Computed values

formula & symmetry & case & theory & remark & result & measured \\
\hline
Ag2MnSnS4 & I-42m & +1% biaxial strain in the (001) plane & DFT (PBEsol) & - & magnetic moment per atom 0.6 Bohr magnetons per atom & - \\
MnFeNi6 & P4/mmm & - & SevenNet-l3i5 (machine-learned potential) & without LO-TO splitting & highest Γ-point phonon frequency 282 cm-1 & - \\
InGa2N3 & Cm & -1.5% biaxial strain in the (001) plane & DFT (PBEsol) & - & unit-cell parameter a 16.94 Å; cell length b 3.241 Å; unit-cell edge length c 5.426 Å; volumetric mass density 6.609 g/cm^3; average nearest-neighbour interatomic distance 1.960 Å; shortest center-to-vertex distance in the N coordination polyhedron 1.892 Å & - \\
K2RbBiBr6 & Fm-3m & - & r2SCAN meta-GGA & - & theoretical minimum direct band gap 3.858 eV & - \\
Pt3Zn3Sn2 & Pm & +1.6% uniaxial strain along [010] & DFT (PBE) & - & unit-cell parameter a 5.610 Å; cell length b 4.083 Å; unit-cell edge length c 7.054 Å; volumetric mass density 11.14 g/cm^3; average nearest-neighbour interatomic distance 2.592 Å; shortest center-to-vertex distance in the Sn coordination polyhedron 2.624 Å & - \\
Cu4O3 & I41/amd & -1.5% biaxial strain in the (001) plane & DFT (PBE) & - & cell volume per atom 12 A^3/atom & unstrained Cu4O3 (I41/amd): volume 12.09 Å³/atom (diffraction) \\
Au3Cu3Sn5Bi & P3m1 & +1.6% biaxial strain in the (0001) plane & DFT-LDA & - & theoretical bandgap 0.0 eV & - \\
MnFe2 & C2/m & -0.75% biaxial strain in the (001) plane & PET-OMat-S (machine-learned potential) & - & cell volume per atom 11 A^3/atom & - \\
rutile GeO2 & - & -0.75% uniaxial strain along [001] & DFT (PBEsol) & - & average transverse strain 0.272 % & - \\
ordered Ga0.5Al0.5P & P3m1 & on the lattice of GaAlAs2 & PET-MAD-S 1.6 (machine-learned potential) & - & lowest q = 0 optical phonon frequency ν_opt (minus sign if imaginary) 103.5 cm-1 & - \\
Sc2Pb & P63/mmc & - & AM05 & - & cell volume per atom 23 A^3/atom & - \\
MgCu2ZnO4 & Pmmm & - & r²SCAN+rVV10 & doubtful: it includes the strain energy of another functional's geometry & E_f -1.5 eV/atom & - \\
TiAl3C3 & P63/mmc & - & DFT (PBE) & - & cell volume per atom 11 A^3/atom & - \\
Ti5Si3C & P63/mcm & +1% biaxial strain in the (0001) plane & DFT (PBEsol) & - & electronic density of states near the Fermi level (within about 0.4 eV) 0.576 states/eV per atom; E(ε) − E(0) 3.098 meV/atom; mean biaxial stress (tension positive) 3.842 GPa & - \\
orthorhombic MgSiN2 & Pna21 & +1.6% biaxial strain in the (001) plane, other dimensions held & DFT (PBE) & - & average nearest-neighbour interatomic distance 1.851 Å; shortest center-to-vertex distance in the Mg coordination polyhedron 2.104 Å; largest Mg–ligand distance in the first coordination shell 2.163 Å & - \\
Pt2Ni2SiGe3 & Pm & +1% uniaxial strain along [001] & DFT (PBE) & - & cell volume per atom 15 A^3/atom & - \\
GeSb2S4 & - & 2D sheet & DFT-LDA & - & average nearest-neighbour interatomic distance 2.614 Å; z_max − z_min of the atomic positions 9.711 Å; unit-cell parameter a 3.769 Å; S-site bond distance averaged over the first neighbor shell 2.721 Å & - \\
cubic FeF3 & Pm-3m & - & PBE+U & - & cell volume per atom 15 A^3/atom & FeF3 (R-3c): volume 12.98 Å³/atom (diffraction) \\
Sb3GaAs4 & R3m & - & r2SCAN meta-GGA & - & cell volume per atom 34 A^3/atom & - \\
ScBN2 & P3m1 & at 4 GPa & GW (G₀W₀@PBE) & - & theoretical bandgap 2.8 eV & - \\
ZrTiNbN3 & P3m1 & +1.8% shear strain between [11-20] and [0001] & DFT (PBEsol) & - & average nearest-neighbour interatomic distance 2.154 Å; shortest center-to-vertex distance in the Ti coordination polyhedron 2.105 Å; largest Ti–ligand distance in the first coordination shell 2.170 Å & - \\
ordered Sn0.25Si0.75 & P3m1 & - & r2SCAN meta-GGA & without LO-TO splitting & highest Γ-point phonon frequency 467 cm-1 & - \\
MoSnS4 & Cmmm & at 3 GPa & DFT (PBEsol) & - & cell volume per atom 20 A^3/atom & - \\
Si3GeSn2 & I-4m2 & at 1 GPa & SevenNet-l3i5 (machine-learned potential) & - & lowest q = 0 optical phonon frequency ν_opt (minus sign if imaginary) 75.30 cm-1 & - \\